Formula & Space group & System & measured & Theory & Remark & Result \\
\hline
Cu2SiO4 & I-42d & - & - & optB88-vdW+U & - & max. atomic spin moment m$_s$ 0.775 Bohr magnetons \\
Lu$_2$SiSe & P4/mmm, No. 123 & - & - & r2SCAN & - & mass density 8.400 g cm⁻³; avg. NN distance r$_{NN}$ 2.820 angstrom; lattice parameter along the a axis 4.002 angstrom; c-axis length 5.640 angstrom; average distance from the Lu site to its 6 nearest neighbors 2.827 angstrom \\
Mg4LaY & F-43m & -4.5% biaxial strain in the (110) plane, other dimensions held & - & PBEsol & - & lowest ω$_{opt}$(Γ) (< 0 if imaginary) 75.70 cm⁻¹ \\
AuGaSe2 & C2 & - & - & PBEsol & - & static dielectric constant ε$_0$ 13.6 \\
gadolinium indium oxide GdInO$_3$ & R$\bar{3}$c, No. 167 & - & - & HSE06 & - & net magnetization 1.40 μB per atom \\
nickel tin antimonide Ni$_{10}$SnSb & C2/m, No. 12 & - & - & PBEsol & - & V/N 11.7 Å^3/atom \\
HgBr2 & P3m1 & - & HgBr2 (rhombic, Cmc21): density 6.109 g/cm³ (298 K) & r2SCAN+rVV10 & - & mass density 6.798 g cm⁻³; avg. NN distance r$_{NN}$ 2.822 angstrom; lattice parameter along the a axis 4.036 angstrom; c-axis length 18.73 angstrom; average distance from the Hg site to its 6 nearest neighbors 2.822 angstrom \\
scandium hafnium zirconium nitride ScHfZr$_2$N & P4/mmm, No. 123 & - & - & mBEEF & - & E$_f$ -0.74 eV atom⁻¹ \\
body-centered cubic Mo & - & -0.8% biaxial strain in the (110) plane & unstrained Mo (bcc, Im-3m): electron–phonon coupling constant 0.41 & PBEsol & - & electron-phonon coupling constant λ 0.424; mean free path l$_e$ of conduction electrons at 300 K 12.98 nm \\
ordered ZnSn$_{0.5}$Si$_{0.5}$As$_2$ & I$\bar{4}$2m, No. 121 & +1.6% biaxial strain in the (001) plane, other dimensions held & - & HSE06 & - & avg. NN distance r$_{NN}$ 2.454 angstrom; minimum distance from Si to its nearest neighbors 2.401 angstrom; maximum first-shell bond length around silicon 2.401 angstrom \\
Ge7S5SeTe & R3m & - & - & PBEsol & - & E$_f$ -0.24 eV atom⁻¹ \\
MoRu3Al2 & P4/mmm & on the lattice of MoRu3Si2 & - & PET-OMAD-S (machine-learned potential) & without LO-TO splitting & highest phonon wavenumber at q = 0 (without LO–TO splitting) 367 cm⁻¹ \\
La3ScS4 & Cmmm & - & - & MS-B86bl & - & calculated electronic band gap 0.00 eV \\
Ru$_2$CuAl$_3$ intermetallic & Cmmm, No. 65 & on the lattice of Ru2AuAl3 & - & r2SCAN & - & calculated electronic band gap 0.00 eV \\
Cu$_2$In intermetallic & Cmcm, No. 63 & at 2 GPa & - & HISS & - & calculated electronic band gap 0.00 eV \\
VMn$_3$ intermetallic & Pm$\bar{3}$m, No. 221 & - & - & SevenNet-0 (machine-learned potential) & - & V/N 11.3 Å^3/atom \\
MoRu$_3$Co$_2$ intermetallic & P$\bar{6}$m2, No. 187 & - & - & r2SCAN+rVV10 & - & V/N 13.0 Å^3/atom \\
ordered MnIn$_{0.5}$Ga$_{0.5}$ & P4/mmm, No. 123 & - & - & PET-OMat-S (machine-learned potential) & - & lowest ω$_{opt}$(Γ) (< 0 if imaginary) 96.37 cm⁻¹ \\
Sc$_2$ZrPdPt$_2$ intermetallic & C2/c, No. 15 & - & - & r2SCAN & - & V/N 18.7 Å^3/atom \\
La$_4$Cu$_3$Zn intermetallic & P4/mmm, No. 123 & at 8 GPa & - & PBEsol & - & calculated electronic band gap 0.00 eV \\
nickel carbide Ni$_3$C & R$\bar{3}$c, No. 167 & +1% uniaxial strain along [11-20] & - & PBEsol & - & density of states within about 0.2 eV of the Fermi energy 0.653 states/eV per atom; strain energy 0.477 meV/atom; stress along the uniaxial loading direction (positive for tension) 1.648 GPa \\
In$_3$AsSb$_2$ & P6$_3$mc, No. 186 & - & - & PET-OMat-S (machine-learned potential) & metallic, and in good metals electrons carry most of the heat; the lattice part leaves out scattering by electrons, so may be too high & average κ$_L$ at 300 K 7.042 W/(m·K); κ$_{lat}$ ⊥ c at 300 K 7.359 W/(m·K); κ$_{ph}$ ∥ c at 300 K 6.408 W/(m·K); κ$_l$,avg (300 K, no isotope scattering) 7.062 W/(m·K) \\
Ba3La & Pmm2 & on the lattice of Ba3Sr & - & HSE06 & - & calculated electronic band gap 0.00 eV \\
SiC & P3m1, No. 156 & +3% uniaxial strain along [11-20], other dimensions held & unstrained SiC (3C (zinc blende), F-43m): highest zone-centre phonon 797.5 cm⁻¹ (292 K, FTIR reflectance) & PET-OMAD-S (machine-learned potential) & without LO-TO splitting & highest phonon wavenumber at q = 0 (without LO–TO splitting) 892 cm⁻¹ \\